Benchmark for BaMo2(PO4)3 (R-3c)

Volume. In the lab it is 13.52 Å³/atom (diffraction). Calculations give 14.2 Å³/atom with r²SCAN and 14.3 Å³/atom with r²SCAN+U.